Calculated properties

- GaAsAl4N2P4 in Cm: PET-OMAD-S (machine-learned potential) shear modulus (Hill average) 46.37 GPa, Young's modulus (Hill average) 118.3 GPa, Poisson's ratio (Hill average) 0.276, longitudinal speed of sound in a polycrystal 6.768 km/s, transverse speed of sound in a polycrystal 3.764 km/s, elastic Debye temperature 484.4 K
- Cd3Be2Se5 in Imm2: DFT-HSE06 energy of formation -0.77 eV/atom
- Mn2AlB2 MAB phase in Cmmm: PET-OMat-S (machine-learned potential) volume 9.0 Å³/atom; vs observed: volume = 9.35 Å³/atom (diffraction)
- Lu-Ni compound LuNi5 in P6/mmm: DFT-PBEsol density of states within about 0.2 eV of the Fermi level 1.088 states/eV per atom, spin polarisation near the Fermi level -18.35 %, largest spin moment on one atom 0.321 μB
- GdYP2 (gadolinium yttrium phosphide) in R-3m, +2.4% (0001) biaxial strain, out-of-plane dimension fixed: DFT-PBEsol density of states within about 0.2 eV of the Fermi level 0.108 states/eV per atom, spin polarisation near the Fermi level 21.08 %, largest spin moment on one atom 6.793 μB, energy relative to the unstrained cell 15.36 meV/atom, mean in-plane stress, positive in tension 4.523 GPa
- Ca2Ir3As4 (calcium iridium arsenide) in P4mm, +1.5% [001] uniaxial strain: TM energy relative to the unstrained cell 1.420 meV/atom, uniaxial stress, positive in tension 1.568 GPa
- Ca2AuGaSe4 in I-42m: DFT-r2SCAN energy of formation -1.15 eV/atom
- ScMn2Ge4 (scandium manganese germanide) in I4/mmm: DFT-PBEsol volume 15.3 Å³/atom
- ordered NbW0.5Mo0.5O4 in Cmmm: DFT-PBEsol (remark: doubtful) bulk modulus 266 GPa
- Cs2Rb2KCuSb2 in R-3m: DFT-PBEsol hole mass (harmonic mean over directions) 1.440 m_e, shear modulus (Hill average) 5.74 GPa, Young's modulus (Hill average) 15.29 GPa, elastic constant C11 28.63 GPa, elastic constant C12 12.39 GPa
- W-Cr-Re-Sn compound W4Cr3ReSn4 in Amm2: SG4 theoretical band gap 0.00 eV
- Ag2CdGeS3Se in Cm: BLYP theoretical band gap 0.44 eV
- La2FeAlSe6 (lanthanum iron aluminum selenide) in Fm-3m: DFT-r2SCAN lattice constant a 9.843 Å, density 5.812 g/cm³, mean distance to the nearest neighbour 2.657 Å
- W-Ta-Co-Al compound WTaCo8Al2 in P3m1: HISS theoretical band gap 0.00 eV
- Nb-Mo-Ga compound NbMoGa6 in P4/mmm: r2SCAN+rVV10 density of states within about 0.2 eV of the Fermi level 0.187 states/eV per atom, spin polarisation near the Fermi level 56.10 %, largest spin moment on one atom 0.789 μB
- Pt-Zn compound PtZn7 in Fm-3m, biaxially strained by +0.5% in the (110) plane: WC (remark: doubtful: the k-mesh, or the interpolation on it, may be too coarse) volume 13.6 Å³/atom